Relaxed structures from a DFT study of interstitial Co in Pb2ZrTiO6 (R3m)

They can include metastable forms and reference structures, such as a clean host or a free molecule. Learned potentials proposed many of the starting structures, and made any amorphous part.

A periodic cell (CoO36Pb12Ti6Zr6, charge +2, net moment 1 μB), relaxed in HSE06 with forces of up to 0.16 eV/Å left:
61
Lattice="5.7339 -6.621 -4.7477 -2.867 8.2762 -4.7477 5.7339 6.621 4.7477" pbc="T T T"
O 4.209 2.391 -7.597
Co 1.334 4.083 -6.417
Ti 2.909 1.606 -6.253
O 2.709 3.27 -5.324
O 1.32 5.681 -5.33
O 7.097 5.699 -5.311
O 4.299 5.765 -5.314
O 5.631 -1.7 -5.233
O 4.205 0.799 -5.249
Pb 3.055 -1.576 -4.819
Pb 5.739 3.479 -4.817
Zr 5.76 0.074 -3.872
Zr 2.819 4.938 -3.931
Zr 8.561 5.031 -3.859
O 4.17 -0.861 -2.864
O 4.265 4.004 -2.905
O 7.004 4.095 -2.861
O 2.728 6.666 -2.876
O 4.194 8.966 -2.9
Pb 6.246 -3.016 -2.802
O 7.179 -0.922 -2.826
O 5.619 1.738 -2.804
O 1.274 4.093 -2.785
O 8.469 6.744 -2.848
O 1.511 9.047 -2.819
O 7.148 9.117 -2.75
Pb 8.742 1.714 -2.467
Pb 3.083 1.776 -2.522
Pb 0.19 6.566 -2.471
Pb 5.785 6.722 -2.413
Ti 2.839 -1.603 -1.51
Ti 8.676 -1.618 -1.489
Ti 0.045 3.311 -1.456
Ti 5.771 3.312 -1.507
Ti 2.851 8.276 -1.499
O 4.219 2.516 -0.566
O 9.961 2.469 -0.565
O 5.579 4.943 -0.56
O 1.405 7.431 -0.56
O 2.818 -0.049 -0.518
O 8.575 -0.036 -0.545
O 1.306 2.45 -0.455
O 7.076 2.477 -0.521
O 4.257 7.447 -0.536
O 7.147 7.359 -0.541
O 2.909 9.892 -0.531
O 4.216 12.464 -0.528
Pb 3.106 4.961 -0.156
Pb 5.835 -0.056 -0.047
Pb 0.152 0.078 -0.042
Pb 5.414 9.763 0.132
Zr 8.561 1.641 0.8
Zr 2.938 1.592 0.871
Zr 5.798 6.562 0.879
O 2.778 3.385 1.858
O 7.203 5.62 1.912
O 4.2 5.693 1.894
O 5.595 8.321 1.91
O 4.267 10.665 1.911
O 8.587 3.29 2.008
Pb 5.845 3.334 2.335

A periodic cell (CoO36Pb12Ti6Zr6, charge +1, net moment 2 μB), relaxed in HSE06 with forces of up to 0.13 eV/Å left:
61
Lattice="5.7339 -6.621 -4.7477 -2.867 8.2762 -4.7477 5.7339 6.621 4.7477" pbc="T T T"
O 4.256 2.428 -7.613
Co 1.362 4.079 -6.392
Ti 2.828 1.642 -6.239
O 5.602 -1.693 -5.252
O 4.29 0.785 -5.314
O 4.344 5.746 -5.328
O 7.141 5.777 -5.306
O 2.888 3.215 -5.205
O 1.379 5.874 -5.228
Pb 2.987 -1.559 -4.806
Pb 5.606 3.465 -4.803
Zr 5.759 0.065 -3.898
Zr 2.773 4.948 -3.899
Zr 8.528 5.019 -3.881
O 4.148 -0.795 -2.873
O 4.317 4.074 -2.889
O 2.978 6.691 -2.858
O 4.234 9.049 -2.906
Pb 6.271 -3.06 -2.759
O 7.156 -0.946 -2.844
O 5.62 1.753 -2.843
O 1.322 4.12 -2.753
O 7.037 4.092 -2.849
O 8.694 6.699 -2.848
O 1.529 8.994 -2.832
O 7.217 8.976 -2.817
Pb 3.068 1.71 -2.515
Pb -0.115 6.621 -2.453
Pb 8.688 1.757 -2.429
Pb 5.599 6.687 -2.444
Ti 2.887 -1.626 -1.495
Ti 8.693 -1.604 -1.492
Ti 0.066 3.325 -1.475
Ti 5.778 3.325 -1.508
Ti 2.802 8.264 -1.52
O 2.771 0.01 -0.554
O 8.53 -0.028 -0.55
O 9.987 2.449 -0.583
O 4.247 2.509 -0.581
O 1.464 7.408 -0.552
O 4.327 7.492 -0.559
O 4.28 12.43 -0.55
O 7.112 2.487 -0.55
O 5.586 4.95 -0.549
O 7.221 7.352 -0.53
O 2.95 9.898 -0.55
O 1.323 2.493 -0.446
Pb 5.899 -0.052 -0.051
Pb 3.065 4.957 -0.136
Pb 0.173 0.066 -0.037
Pb 5.356 9.765 0.071
Zr 8.639 1.659 0.838
Zr 2.971 1.595 0.853
Zr 5.781 6.593 0.884
O 2.803 3.389 1.845
O 8.539 3.389 1.931
O 4.176 5.748 1.878
O 7.171 5.666 1.921
O 5.646 8.356 1.891
O 4.285 10.658 1.876
Pb 5.945 3.345 2.297

A periodic cell (CoO36Pb12Ti6Zr6, net moment 1 μB), relaxed in HSE06 with forces of up to 0.10 eV/Å left:
61
Lattice="5.7339 -6.621 -4.7477 -2.867 8.2762 -4.7477 5.7339 6.621 4.7477" pbc="T T T"
O 4.217 2.513 -7.633
Co 1.402 4.078 -6.339
Ti 2.814 1.638 -6.232
O 4.326 5.819 -5.35
O 5.68 -1.669 -5.294
O 4.308 0.785 -5.336
O 7.155 5.8 -5.276
O 2.927 3.194 -5.167
O 1.361 5.886 -5.2
Pb 2.913 -1.592 -4.775
Pb 5.621 3.381 -4.764
Pb 2.986 8.207 -4.786
Zr 5.706 0.055 -3.889
Zr 2.774 4.926 -3.928
Zr 8.54 4.987 -3.858
Pb 6.139 -3.089 -2.89
O 4.215 -0.878 -2.869
O 7.269 -0.762 -2.854
O 5.691 1.794 -2.894
O 4.381 4.15 -2.882
O 2.961 6.711 -2.884
O 8.707 6.717 -2.872
O 1.54 9.014 -2.857
O 4.233 9.059 -2.9
O 1.371 4.117 -2.766
O 7.066 4.105 -2.839
O 7.226 8.993 -2.799
Pb -0.113 6.503 -2.454
Pb 8.539 1.591 -2.414
Pb 2.853 1.729 -2.433
Pb 5.559 6.59 -2.443
Ti 2.873 -1.652 -1.481
Ti 8.662 -1.656 -1.469
Ti 0.001 3.297 -1.521
Ti 5.738 3.321 -1.491
Ti 2.777 8.248 -1.54
O 2.791 0.024 -0.571
O 8.592 0.007 -0.55
O 4.275 2.499 -0.593
O 7.137 2.471 -0.574
O 1.466 7.42 -0.567
O 4.309 7.46 -0.563
O 2.914 9.914 -0.577
O 4.267 12.447 -0.564
O 1.391 2.493 -0.524
O 10.039 2.492 -0.532
O 5.674 4.947 -0.539
O 7.215 7.365 -0.545
Pb 2.923 5.014 -0.052
Pb 0.143 0.026 -0.02
Pb 5.36 9.725 -0.007
Zr 2.944 1.625 0.87
Zr 8.638 1.65 0.863
Zr 5.755 6.586 0.89
O 2.908 3.412 1.881
O 8.538 3.393 1.944
O 7.232 5.716 1.884
O 4.216 5.754 1.894
O 5.739 8.359 1.906
O 4.371 10.738 1.891
Pb 5.862 3.305 2.327

A periodic cell (CoO36Pb12Ti6Zr6, charge -1), relaxed in HSE06 with forces of up to 0.10 eV/Å left:
61
Lattice="5.7339 -6.621 -4.7477 -2.867 8.2762 -4.7477 5.7339 6.621 4.7477" pbc="T T T"
O 4.221 2.269 -7.618
Ti 2.866 1.727 -6.169
O 2.907 3.371 -5.291
O 5.675 -1.758 -5.228
O 4.249 0.832 -5.219
O 1.322 5.821 -5.157
O 4.088 5.953 -5.239
O 6.922 5.765 -5.038
Pb 5.881 3.412 -4.734
Zr 5.654 0.103 -3.76
Zr 2.888 4.945 -3.821
Zr 8.669 4.97 -3.846
O 7.169 -0.918 -2.873
O 7.19 3.924 -2.898
O 1.375 3.969 -2.82
O 2.78 6.706 -2.78
O 1.357 8.95 -2.765
O 7.245 9.039 -2.836
O 4.148 9.108 -2.811
O 4.264 -0.932 -2.707
O 4.436 4.212 -2.746
O 8.459 6.621 -2.728
O 5.735 1.725 -2.641
Pb 5.993 6.676 -2.629
Pb 2.442 1.497 -2.538
Pb 0.022 6.91 -2.451
Pb 5.815 -3.103 -2.444
Pb 8.412 1.771 -2.426
Pb 3.275 11.453 -2.449
Ti 8.621 -1.688 -1.502
Ti -0.09 3.326 -1.452
Ti 2.881 8.299 -1.488
Ti 2.939 -1.649 -1.425
Ti 5.672 3.455 -1.332
O 6.259 5.242 -0.855
O 2.76 0.02 -0.537
O 8.389 0.029 -0.489
O 1.332 2.406 -0.486
O 9.99 2.436 -0.532
Pb 2.506 5.193 -0.492
O 4.195 7.418 -0.477
O 1.385 7.466 -0.47
O 7.166 7.664 -0.46
O 2.803 9.909 -0.528
O 4.218 12.532 -0.495
O 7.157 2.636 -0.428
O 4.312 2.667 -0.282
Pb 5.902 -0.089 -0.065
Pb 8.555 4.984 -0.078
Pb 0.126 0.03 -0.05
Pb 5.805 9.734 0.054
Zr 5.604 6.397 0.77
Zr 8.666 1.643 0.878
Zr 2.871 1.692 0.888
Co 4.122 4.059 1.047
O 7.27 5.795 1.816
O 5.781 8.236 1.891
O 4.361 10.607 1.925
O 8.545 3.379 1.988
O 4.222 5.661 2.104
O 2.675 3.287 2.172

A periodic cell (CoO36Pb12Ti6Zr6, charge -1), relaxed in HSE06 with forces of up to 0.20 eV/Å left:
61
Lattice="5.7339 -6.621 -4.7477 -2.867 8.2762 -4.7477 5.7339 6.621 4.7477" pbc="T T T"
O 4.21 2.287 -7.607
Ti 2.86 1.712 -6.178
O 4.258 0.842 -5.255
O 2.875 3.349 -5.288
O 4.11 5.953 -5.274
O 5.706 -1.751 -5.244
O 1.311 5.802 -5.175
O 6.963 5.79 -5.071
Pb 5.873 3.399 -4.821
Pb 0.122 3.258 -4.716
Zr 2.898 4.98 -3.858
Zr 5.635 0.003 -3.848
Zr 8.658 4.988 -3.824
O 7.173 -0.951 -2.916
O 7.169 3.997 -2.887
O 4.428 4.16 -2.855
O 5.77 1.647 -2.773
O 1.397 4.014 -2.829
O 2.869 6.735 -2.798
O 1.367 8.943 -2.759
O 7.231 9.023 -2.825
O 4.143 9.157 -2.808
O 4.24 -0.949 -2.731
O 8.463 6.638 -2.716
O 8.426 -3.341 -2.541
Pb 5.892 -3.103 -2.475
Pb 0.011 6.911 -2.491
Pb 2.601 1.598 -2.424
Pb 8.402 1.7 -2.425
Pb 5.927 6.583 -2.413
Pb 3.257 11.405 -2.363
Ti 5.724 3.279 -1.562
Ti 8.643 -1.68 -1.464
Ti -0.107 3.302 -1.471
Ti 2.883 8.283 -1.482
Ti 2.932 -1.613 -1.435
O 2.8 0.014 -0.509
O 8.397 0.005 -0.484
O 1.359 2.43 -0.488
O 10.034 2.409 -0.518
O 7.231 2.533 -0.505
O 5.904 5.107 -0.502
Pb 2.462 5.162 -0.536
O 1.418 7.437 -0.51
O 4.215 7.485 -0.453
O 7.135 7.602 -0.467
O 2.794 9.949 -0.547
O 4.233 12.504 -0.491
O 4.266 2.563 -0.344
Pb 5.887 -0.028 -0.053
Pb 0.093 0.039 -0.001
Pb 8.367 4.942 -0.016
Zr 8.659 1.63 0.872
Zr 2.898 1.717 0.896
Zr 5.619 6.59 0.921
Co 4.207 4.09 0.967
O 8.475 3.402 1.94
O 7.272 5.866 1.902
O 5.81 8.355 1.929
O 4.371 10.631 1.924
O 4.23 5.769 2.133

A periodic cell (CoO36Pb12Ti6Zr6, charge +1), relaxed in HSE06:
61
Lattice="5.7339 -6.621 -4.7477 -2.867 8.2762 -4.7477 5.7339 6.621 4.7477" pbc="T T T"
O 4.2 2.474 -7.628
Co 1.386 4.114 -6.422
Ti 2.919 1.639 -6.271
O 4.246 0.821 -5.294
O 2.749 3.267 -5.311
O 1.368 5.739 -5.339
O 4.342 5.78 -5.322
O 7.153 5.763 -5.33
O 5.646 -1.691 -5.247
Pb 3.063 -1.564 -4.841
Pb 5.757 3.442 -4.796
Zr 2.832 4.938 -3.956
Zr 5.791 0.067 -3.884
Zr 8.589 5.022 -3.856
Pb 6.184 -3.079 -2.942
O 4.201 -0.822 -2.881
O 5.689 1.781 -2.877
O 4.276 4.016 -2.903
O 6.998 4.164 -2.873
O 2.78 6.685 -2.916
O 8.524 6.767 -2.887
O 4.204 9.014 -2.896
O 7.251 -0.84 -2.836
O 1.276 4.146 -2.82
O 1.512 9.02 -2.85
O 7.174 9.11 -2.748
Pb 3.083 1.758 -2.512
Pb 0.186 6.548 -2.486
Pb 8.756 1.654 -2.435
Pb 5.8 6.686 -2.427
Ti 2.861 -1.625 -1.514
Ti 8.641 -1.637 -1.483
Ti 0.06 3.312 -1.53
Ti 5.788 3.323 -1.505
Ti 2.851 8.287 -1.527
O 4.295 2.455 -0.596
O 7.138 2.5 -0.56
O 5.607 4.94 -0.56
O 1.436 7.402 -0.598
O 4.271 7.442 -0.567
O 7.178 7.361 -0.566
O 2.812 -0.041 -0.538
O 8.603 -0.016 -0.543
O 1.375 2.489 -0.507
O 10.032 2.454 -0.543
O 2.852 9.892 -0.546
O 4.267 12.42 -0.543
Pb 0.15 0.075 -0.073
Pb 3.08 5.033 -0.113
Pb 5.843 -0.035 -0.044
Pb 5.409 9.777 0
Zr 8.6 1.664 0.828
Zr 2.951 1.627 0.855
Zr 5.822 6.601 0.879
O 2.905 3.403 1.852
O 7.214 5.631 1.901
O 4.233 5.75 1.875
O 5.684 8.33 1.937
O 8.641 3.345 1.976
O 4.276 10.708 1.96
Pb 5.777 3.397 2.32

A periodic cell (CoO36Pb12Ti6Zr6, charge +2, net moment 3 μB), relaxed in HSE06 with forces of up to 0.15 eV/Å left:
61
Lattice="5.7339 -6.621 -4.7477 -2.867 8.2762 -4.7477 5.7339 6.621 4.7477" pbc="T T T"
O 4.211 2.386 -7.592
Co 1.335 4.075 -6.397
Ti 2.935 1.586 -6.236
O 4.229 0.782 -5.255
O 2.766 3.238 -5.281
O 1.324 5.748 -5.283
O 7.099 5.708 -5.303
O 4.301 5.763 -5.305
O 5.626 -1.712 -5.222
Pb 3.045 -1.624 -4.792
Pb 5.733 3.478 -4.823
Pb 2.934 8.191 -4.804
Zr 5.756 0.07 -3.874
Zr 2.837 4.941 -3.903
Zr 8.558 5.036 -3.863
O 4.166 -0.864 -2.86
O 4.283 4.016 -2.884
O 7.013 4.083 -2.867
O 2.743 6.664 -2.855
O 4.182 8.961 -2.91
Pb 6.251 -3.009 -2.8
O 7.17 -0.938 -2.83
O 5.603 1.734 -2.809
O 1.286 4.091 -2.771
O 8.485 6.735 -2.836
O 1.497 9.025 -2.82
O 7.132 9.075 -2.818
Pb 8.732 1.72 -2.495
Pb 3.08 1.769 -2.525
Pb 0.194 6.581 -2.477
Pb 5.807 6.765 -2.427
Ti 2.835 -1.577 -1.487
Ti 8.686 -1.629 -1.496
Ti 0.044 3.316 -1.451
Ti 5.759 3.326 -1.517
Ti 2.855 8.279 -1.499
O 8.562 -0.039 -0.571
O 4.209 2.526 -0.563
O 9.95 2.466 -0.585
O 5.587 4.942 -0.552
O 1.414 7.43 -0.551
O 2.821 -0.023 -0.525
O 7.064 2.469 -0.542
O 7.156 7.368 -0.542
O 4.27 7.462 -0.535
O 2.921 9.894 -0.534
O 4.228 12.459 -0.53
O 1.291 2.452 -0.434
Pb 3.112 4.966 -0.162
Pb 0.099 0.113 -0.011
Pb 5.409 9.765 0.15
Zr 8.524 1.624 0.748
Zr 2.936 1.598 0.874
Zr 5.802 6.562 0.876
O 2.769 3.385 1.868
O 7.2 5.631 1.922
O 4.196 5.697 1.885
O 5.596 8.328 1.899
O 4.272 10.661 1.9
O 8.539 3.287 1.957
Pb 5.897 3.343 2.319

A periodic cell (CoO36Pb12Ti6Zr6, charge +5, net moment 4 μB), relaxed in HSE06:
61
Lattice="5.7339 -6.621 -4.7477 -2.867 8.2762 -4.7477 5.7339 6.621 4.7477" pbc="T T T"
O 3.028 0.151 -7.578
O 1.617 2.518 -7.577
O 4.285 2.578 -7.519
Pb 2.946 4.778 -7.222
Ti 2.851 1.588 -6.172
O 7.275 5.976 -5.361
O 5.776 -1.625 -5.283
O 4.374 0.942 -5.261
O 2.958 3.322 -5.267
O 4.265 5.885 -5.273
O 1.301 5.786 -5.19
Pb 5.565 3.15 -4.889
Pb 2.976 8.119 -4.836
Pb 5.99 -6.314 -4.534
Zr 5.599 -0.049 -3.874
Zr 2.772 4.903 -3.868
Zr 8.56 4.931 -3.856
O 7.27 -0.766 -2.862
O 4.457 4.187 -2.882
O -1.234 4.258 -2.92
O 4.264 9.088 -2.895
O 4.106 -0.822 -2.766
O 5.797 1.773 -2.849
O 2.962 6.706 -2.823
O 1.59 9.132 -2.814
O 7.19 4.123 -2.726
Pb 8.307 1.596 -2.563
O 1.507 4.055 -2.634
Pb 5.502 6.434 -2.606
Pb -0.155 6.534 -2.498
Pb 2.666 1.654 -2.439
Ti 8.386 -1.642 -1.604
Ti -0.087 3.285 -1.583
Ti 5.639 3.324 -1.557
Ti 2.988 -1.65 -1.534
Ti 2.77 8.21 -1.464
O 8.478 0.035 -0.587
O 4.24 2.578 -0.563
O 9.962 2.605 -0.576
O 5.756 5.018 -0.576
O 4.305 7.515 -0.558
O 4.071 12.593 -0.648
O 2.731 -0.001 -0.488
O 1.309 2.439 -0.471
O 1.472 7.49 -0.474
O 3.012 9.953 -0.541
O 7.079 2.574 -0.443
O 7.274 7.461 -0.427
Pb 8.397 4.697 -0.26
Pb 2.549 4.851 -0.293
Pb 5.52 9.873 -0.191
Zr 5.683 6.723 0.666
Zr 8.71 1.585 0.786
Zr 2.977 1.704 0.875
Pb 5.988 2.721 1.845
O 5.737 8.434 1.847
O 8.456 3.401 1.914
O 2.767 3.473 1.904
O 4.41 5.741 2.095
O 6.938 5.731 2.101
Co 5.648 5.05 3.11

A periodic cell (CoO36Pb12Ti6Zr6, charge +6, net moment 3 μB), relaxed in HSE06 with forces of up to 0.11 eV/Å left:
61
Lattice="5.7339 -6.621 -4.7477 -2.867 8.2762 -4.7477 5.7339 6.621 4.7477" pbc="T T T"
O 3.979 2.491 -7.702
Ti 2.897 1.63 -6.18
O 7.389 5.948 -5.457
O 5.611 -1.684 -5.284
O 4.275 0.869 -5.295
O 1.46 5.875 -5.315
O 2.784 3.299 -5.239
O 4.453 5.746 -5.136
Pb 3.085 -1.647 -4.992
Pb 0.112 3.295 -4.858
Pb 5.767 3.129 -4.847
Pb 8.126 8.482 -4.527
Zr 2.93 4.921 -3.852
Zr 8.603 4.934 -3.91
Zr 5.858 -0.074 -3.842
O 6.923 4.225 -2.977
O 3.034 -3.12 -2.938
O 4.176 -0.773 -2.9
O 1.23 4.264 -2.882
O 8.4 6.759 -2.93
O 1.264 8.906 -2.863
O 3.887 9.432 -2.9
O 5.662 1.726 -2.803
O 2.865 6.739 -2.826
O 7.05 9.179 -2.761
O 7.299 -0.947 -2.738
Pb 3.065 1.586 -2.694
Pb 2.239 10.822 -2.677
O 4.151 3.981 -2.588
Pb 5.85 6.485 -2.569
Pb 5.548 -3.458 -2.513
Pb 8.829 1.676 -2.461
Pb 0.078 6.5 -2.478
Ti 3 -1.652 -1.611
Ti 0.119 3.315 -1.579
Ti 8.461 -1.655 -1.482
Ti 5.858 3.342 -1.533
Ti 2.829 8.075 -1.475
O 2.99 0.042 -0.653
O 7.377 2.652 -0.708
O 2.568 9.985 -0.674
O 4.226 12.506 -0.688
O 1.608 2.672 -0.629
O 5.736 5.03 -0.639
O 10.236 2.292 -0.506
O 1.414 7.411 -0.513
O 7.216 7.466 -0.525
O 4.256 7.552 -0.509
O 8.69 -0.036 -0.444
Pb 3.12 4.687 -0.255
Pb 5.541 -0.111 -0.163
O 4.617 2.564 -0.12
Zr 2.635 1.49 0.71
Zr 5.782 6.706 0.718
Zr 8.409 1.771 0.87
O 5.782 8.449 1.812
O 3.075 3.272 1.994
O 4.483 5.708 2.029
O 7.115 5.714 2.001
O 4.222 10.658 1.962
Co 5.822 4.989 3.018

A periodic cell (CoO36Pb12Ti6Zr6, charge +7, net moment 4 μB), relaxed in DD-RSH-CAM with forces of up to 0.12 eV/Å left:
61
Lattice="5.7339 -6.621 -4.7477 -2.867 8.2762 -4.7477 5.7339 6.621 4.7477" pbc="T T T"
O 2.997 0.191 -7.668
O 3.929 2.932 -7.578
Pb 2.574 4.512 -6.851
Ti 2.873 1.495 -6.244
O 4.046 5.494 -5.588
O 7.012 5.788 -5.377
O 4.356 0.902 -5.326
O 2.512 3.175 -5.219
O 1.358 5.853 -5.249
O 5.698 -1.844 -5.009
Pb 5.771 3.577 -4.876
Pb 2.974 -1.749 -4.808
Co 7.107 -2.475 -4.118
Zr 5.599 0.152 -3.851
Zr 8.628 5.028 -3.917
Zr 2.811 4.957 -3.842
O 7.079 -1.089 -2.99
O 3.56 -3.32 -2.921
O 0.147 1.785 -2.884
O 4.273 3.986 -2.864
O 7.091 8.898 -2.875
O 4.149 9.274 -2.864
O 5.892 1.774 -2.766
O 1.252 4.247 -2.775
O 7.046 4.251 -2.848
O 2.975 6.694 -2.835
O 4.146 -0.583 -2.685
Pb 8.616 1.757 -2.675
O 1.377 8.993 -2.695
Pb 5.948 6.718 -2.584
Pb 3.058 1.886 -2.522
Pb 0.244 6.672 -2.532
Ti 8.725 -1.554 -1.696
Ti -0.116 3.232 -1.743
Ti 2.957 8.553 -1.655
Ti 5.821 3.32 -1.519
Ti 2.88 -1.507 -1.439
O 10.053 2.307 -0.716
Pb 3.326 5.67 -0.689
O 4.306 12.332 -0.671
O 8.295 -0.071 -0.636
O 4.382 2.333 -0.571
O 5.456 5.013 -0.567
O 7.279 7.212 -0.597
O 4.389 7.574 -0.573
O 7.221 2.783 -0.454
O 1.595 7.223 -0.542
O 2.806 9.925 -0.486
O 2.649 -0.033 -0.372
O 1.432 2.732 -0.447
Pb 5.835 -0.146 -0.293
Pb 5.68 9.995 -0.197
Pb 0.081 0.125 -0.03
Zr 8.634 1.583 0.702
Zr 3.035 1.651 0.803
Zr 5.882 6.651 0.875
O 2.762 3.553 1.612
O 7.248 5.476 1.81
O 4.19 5.887 1.915
O 4.307 10.673 1.93
Pb 5.831 3.509 2.199

A periodic cell (CoO36Pb12Ti6Zr6, charge +6, net moment 1 μB), relaxed in DD-RSH-CAM with forces of up to 0.14 eV/Å left:
61
Lattice="5.7339 -6.621 -4.7477 -2.867 8.2762 -4.7477 5.7339 6.621 4.7477" pbc="T T T"
O 3.965 2.49 -7.688
Pb 2.686 4.826 -7.209
Ti 2.887 1.659 -6.164
O 7.383 5.908 -5.508
O 5.608 -1.69 -5.295
O 4.255 0.867 -5.306
O 1.458 5.886 -5.331
O 2.797 3.311 -5.24
O 4.457 5.756 -5.152
Pb 3.111 -1.621 -4.967
Pb 5.744 3.122 -4.786
Pb 0.079 3.325 -4.817
Pb 8.083 8.507 -4.489
Zr 8.59 4.942 -3.937
Zr 5.894 -0.093 -3.82
Zr 2.943 4.917 -3.829
O 6.953 4.215 -2.965
O 8.377 6.789 -2.976
O 3.028 -3.096 -2.941
O 4.184 -0.766 -2.913
O 1.245 4.253 -2.867
O 1.255 8.881 -2.899
O 3.858 9.459 -2.899
O 5.683 1.72 -2.813
O 2.883 6.745 -2.827
O 7.033 9.221 -2.761
O 7.321 -0.968 -2.741
Pb 3.104 1.532 -2.677
Pb 2.183 10.765 -2.657
O 4.217 3.992 -2.632
Pb 5.838 6.459 -2.555
Pb 8.836 1.694 -2.446
Pb 0.042 6.488 -2.441
Ti 2.975 -1.66 -1.613
Ti 0.143 3.312 -1.578
Ti 8.487 -1.641 -1.452
Ti 5.863 3.345 -1.511
Ti 2.824 8.052 -1.468
O 2.989 0.042 -0.668
O 7.377 2.648 -0.702
O 2.56 9.961 -0.685
O 4.244 12.51 -0.71
O 1.583 2.652 -0.616
O 5.742 5.03 -0.639
O 10.224 2.281 -0.533
O 1.412 7.384 -0.528
O 4.257 7.549 -0.518
O 7.215 7.466 -0.543
O 8.693 -0.046 -0.432
Pb 3.148 4.659 -0.181
Pb 5.519 -0.15 -0.144
O 4.623 2.579 -0.129
Zr 2.601 1.458 0.703
Zr 5.789 6.731 0.712
Zr 8.379 1.801 0.894
O 5.776 8.467 1.805
O 3.086 3.257 1.946
O 4.239 10.672 1.904
O 4.493 5.726 1.987
O 7.135 5.755 1.977
Co 5.842 5.027 2.993

A periodic cell (CoO36Pb12Ti6Zr6, charge +5, net moment 2 μB), relaxed in DD-RSH-CAM with forces of up to 0.12 eV/Å left:
61
Lattice="5.7339 -6.621 -4.7477 -2.867 8.2762 -4.7477 5.7339 6.621 4.7477" pbc="T T T"
O 1.719 2.518 -7.681
O 3.074 0.194 -7.632
O 4.377 2.605 -7.473
Pb 3.003 4.811 -7.198
Ti 2.847 1.617 -6.129
O 7.197 5.967 -5.367
O 5.769 -1.636 -5.275
O 2.921 3.324 -5.271
O 4.251 5.911 -5.304
O 4.322 0.915 -5.231
O 1.274 5.783 -5.184
Pb 3.047 8.107 -4.866
Pb 5.585 3.144 -4.831
Pb -2.409 8.514 -4.444
Zr 2.767 4.907 -3.852
Zr 8.554 4.957 -3.915
Zr 5.55 -0.07 -3.834
O 7.254 -0.749 -2.887
O 4.437 4.187 -2.9
O -1.256 4.278 -2.917
O 4.356 9.024 -2.929
O 5.785 1.771 -2.838
O 7.162 4.154 -2.781
O 2.906 6.719 -2.825
O 1.712 9.26 -2.826
O 4.095 -0.858 -2.725
O 1.466 4.047 -2.664
Pb 3.343 10.908 -2.743
Pb 8.296 1.54 -2.634
Pb 5.57 6.386 -2.58
Pb -0.151 6.479 -2.452
Pb 2.614 1.641 -2.392
Ti 8.467 -1.651 -1.594
Ti -0.127 3.288 -1.582
Ti 2.94 -1.656 -1.484
Ti 5.61 3.319 -1.537
Ti 2.799 8.138 -1.487
O 4.092 12.599 -0.65
O 8.445 0.065 -0.648
O 4.169 2.599 -0.61
O 9.888 2.658 -0.613
O 5.731 5.028 -0.626
O 3.076 9.986 -0.612
O 1.226 2.352 -0.481
O 1.463 7.52 -0.491
O 4.255 7.487 -0.539
O 7.208 7.503 -0.502
O 2.695 0.003 -0.428
O 6.998 2.602 -0.382
Pb 8.335 4.671 -0.231
Pb 2.554 4.925 -0.203
Pb 5.594 9.871 -0.104
Zr 8.79 1.524 0.722
Zr 5.661 6.691 0.71
Zr 3.054 1.76 0.922
O 5.69 8.455 1.83
O 8.39 3.351 1.92
O 2.714 3.507 1.864
O 4.327 5.758 2.02
O 6.966 5.764 2.044
Co 5.622 5.065 3.073

A periodic cell (CoO36Pb12Ti6Zr6, charge +4, net moment 3 μB), relaxed in DD-RSH-CAM with forces of up to 0.10 eV/Å left:
61
Lattice="5.7339 -6.621 -4.7477 -2.867 8.2762 -4.7477 5.7339 6.621 4.7477" pbc="T T T"
O 4.182 2.397 -7.601
Co 1.335 4.083 -6.405
Ti 2.941 1.536 -6.259
O 1.33 5.557 -5.4
O 2.677 3.291 -5.337
O 7.107 5.684 -5.322
O 4.297 5.761 -5.318
O 5.637 -1.704 -5.239
O 4.211 0.783 -5.244
Pb 3.106 -1.571 -4.837
Pb 5.786 3.47 -4.81
Pb 2.91 8.218 -4.762
Zr 2.864 4.937 -3.871
Zr 8.555 5.06 -3.861
Zr 5.769 0.088 -3.842
O 4.183 -0.886 -2.858
O 4.276 3.998 -2.888
O 7.005 4.115 -2.866
O 2.716 6.667 -2.879
O 8.443 6.789 -2.851
O 4.177 8.972 -2.925
O 7.189 -0.934 -2.825
O 5.631 1.752 -2.802
O 1.28 4.085 -2.792
O 1.512 9.053 -2.816
Pb 6.304 -2.971 -2.749
O 7.11 9.271 -2.683
Pb 8.761 1.735 -2.517
Pb 3.059 1.799 -2.48
Pb 0.21 6.543 -2.424
Pb 5.747 6.676 -2.384
Pb 2.928 11.562 -2.388
Ti 2.764 -1.545 -1.551
Ti 8.702 -1.615 -1.489
Ti 5.752 3.316 -1.523
Ti 2.848 8.28 -1.496
Ti 0.045 3.311 -1.433
O 4.222 2.515 -0.566
O 9.964 2.472 -0.583
O 5.572 4.957 -0.58
O 1.409 7.442 -0.556
O 7.158 7.36 -0.559
O 2.821 -0.062 -0.511
O 8.61 -0.049 -0.532
O 1.309 2.428 -0.469
O 7.074 2.499 -0.524
O 4.268 7.464 -0.544
O 2.92 9.899 -0.532
O 4.222 12.486 -0.543
Pb 0.181 0.103 -0.078
Pb 3.1 4.956 -0.129
Pb 5.393 9.749 0.193
Zr 8.474 1.62 0.679
Zr 2.928 1.592 0.889
Zr 5.8 6.548 0.856
O 2.775 3.379 1.867
O 7.23 5.614 1.906
O 4.215 5.683 1.897
O 5.578 8.315 1.881
O 4.256 10.659 1.889
O 8.623 3.238 2.023
